Calculated properties

Task: estimate the PBE result for CuBaB2O5 (C2, No. 5) (+1.5% equibiaxial strain in (001)).
Answer: volume 14 Å³ per atom
Experimentally, unstrained CuBaB2O5 (C2) has a volume of 13.04 Å³/atom (diffraction).

Task: estimate the rigid-ion Morse (force field) result for ZnCoO2 (P3m1, No. 156) (+0.75% equibiaxial strain in (0001)) (remark: not the ground state).
Answer: energy relative to the unstrained cell 0.656 meV/atom and mean in-plane stress, positive in tension 1.177 GPa